* strontium osmium oxide SrOsO₃ [C2/m, No. 12], (001) slab, 8.2 Å thick layer: DFT-LDA (remark: doubtful: it includes the strain energy of another functional's geometry) specific surface energy 1.24 J/m²
* yttrium disilicide [P6/mmm, No. 191]: r2SCAN meta-GGA unit-cell parameter a 4.080 Å, unit-cell edge length c 3.980 Å [observed: a = 3.85, c = 4.14 Å (diffraction)]
* Mn₆B₂Si [Immm, No. 71], point defect V_B⁰ (10-fold site), 36-site supercell: r2SCAN meta-GGA density of states N(E) averaged over approximately E_F ± 0.4 eV 0.686 states/eV per atom, spin polarisation near the Fermi level 15.84 %, total spin magnetic moment of the cell 41.33 Bohr magnetons, largest atomic spin magnetic moment 2.100 Bohr magnetons
* Ga₃B₂NP₄ [R3m, No. 160]: HISS+SOC effective mass of electrons 0.26 m0
* In₃GaSe₂S₂ [P3m1, No. 156], point defect Sn_In (site 4 of 6), substituted fraction x = 1/18: HSE06+D3(BJ) (remark: doubtful: it includes the strain energy of another functional's geometry) ΔE_sub 1.68 eV
* SrAgBi [F-43m], (110) surface, 10.0 Å film: r²SCAN+D3(BJ) ionization potential (IP) 3.78 eV
* nickel germanide Ni₅Ge [Cmmm, No. 65]: DFT (PBEsol) minimum optical phonon frequency ω_min at the Γ point (imaginary modes negative) 165.3 cm^-1
* intermetallic BaZnIn₄ [P2₁/m, No. 11], point defect Eu_Ba, substituted fraction x = 1/4: DFT (PBEsol) ΔE_sub 0.07 eV